CSi3 (P-4m2) by GFN1-xTB (tight binding) => bulk modulus K 129 GPa
Cu₂NbNi (F4̄3m) by r2SCAN meta-GGA => ΔEf 0.02 eV/atom
LaO₃Sc (P3m1), with the lattice vectors of LaLuO₃ by r2SCAN meta-GGA => electron band mass 1.72 m0
ZrTiN2 (C2/m) by DFT (PBE) => electronic density of states near the Fermi level (within about 0.4 eV) 0.397 states/eV per atom
AgK₅Se₃ (P6̄2m), +1.5% biaxial (0001) strain at constant perpendicular cell length by HSE06@PBE => calculated Eg (direct) 1.927 eV
wurtzite CdS by DFT (PBE) => calculated Eg (direct) 1.108 eV [experiment: band gap 2.42 eV]
Au by DFT-LDA => volume per atom 16.9 Å^3/atom [experiment: volume 16.96 Å³/atom (diffraction)]
HfS₈Zr₃ (P4̄3m) by TASK => electron band mass 0.62 m0
Hf₄S₇Te (R3m) by MACE-MPA-0 (machine-learned potential) => lowest zone-centre optic mode frequency (negative when imaginary) 42.61 cm^-1
cubic AlLaO₃, uniaxial strain ∥ [001]: +3% by DFT (PBE) => volume per atom 11.2 Å^3/atom [experiment: unstrained AlLaO3 (Pm-3m): volume 11.08 Å³/atom (diffraction)]
Mo₄SSeTe₆ (P3m1), +2% isotropic strain within the (101̄0) plane by rev-vdW-DF2 => length of lattice vector c 28.00 angstrom, ρ 7.126 g/cm³, average nearest-neighbor distance 2.648 angstrom, shortest Mo nearest-neighbour distance 2.460 angstrom, maximum distance from Mo to its first-shell neighbors 2.746 angstrom, perpendicular strain ε⊥ along the (101̄0) normal -0.624 %
MoSe₈W₃ (Pmm2) by HSE06@PBE => calculated electronic band gap 1.35 eV
WVS2Te2 (P-6m2) by DFT (PBE) => calculated electronic band gap 0.00 eV
Sn3Ge3Si2 (Pmm2) by DFT (PBE) (remark: doubtful: it includes the strain energy of another functional's geometry) => ΔEf 0.12 eV/atom
O₄SiTi (P2), +3.6% isotropic strain within the (001) plane by DFT (PBE) => maximum distance from Ti to its first-shell neighbors 1.854 angstrom, perpendicular strain ε⊥ along the (001) normal -3.240 %
B₅CZr₆ (C2/m), with the lattice vectors of Zr₆CN₅ by DFT (PBEsol) => average nearest-neighbor distance 2.253 angstrom, avg. NN distance at the B site (6 neighbors) 2.299 angstrom
CGe₂Si (P6̄m2) by r²SCAN+rVV10 => volume per atom 20.5 Å^3/atom
O₂Si (Fd3̄m) by SCAN => calculated Eg (direct) 5.969 eV [experiment: O2Si (P42/mnm): optical gap 8.75 eV (single crystal, 290 K, optical absorption threshold)]
Zn₃Zr (Pm3̄m), with the lattice vectors of ZrHg₃ by DFT (PBEsol) => electronic density of states near the Fermi level (within about 0.2 eV) 0.833 states/eV per atom, average vF 3.741 10⁵ m/s, Hill shear modulus 20.87 GPa, VRH Young's modulus 48.39 GPa, elastic constant C11 39.50 GPa, elastic constant C12 15.75 GPa
BaCaO₆Ti₂ (P4/mmm) by HSE06 hybrid DFT => calculated Eg (direct) 3.466 eV
α-AlLiO₂, +2% isotropic strain within the (0001) plane by DFT (PBE) => lattice parameter along the a axis 2.882 angstrom, length of lattice vector c 14.27 angstrom, ρ 3.199 g/cm³, average nearest-neighbor distance 2.000 angstrom, shortest Al nearest-neighbour distance 1.950 angstrom, maximum distance from Al to its first-shell neighbors 1.950 angstrom [experiment: unstrained AlLiO2 (α, R-3m): a = 2.799, c = 14.18 Å, density 3.401 g/cm³]
beta-GaS by GW (G₀W₀@PBE) => calculated electronic band gap 2.44 eV [experiment: band gap 2.5 eV]
Ag₅Cl₂PS₄ (Amm2) by r2SCAN meta-GGA => ΔEf -0.41 eV/atom
Cd4SnS6 (Cc) by HSE06 hybrid DFT => calculated Eg (direct) 2.235 eV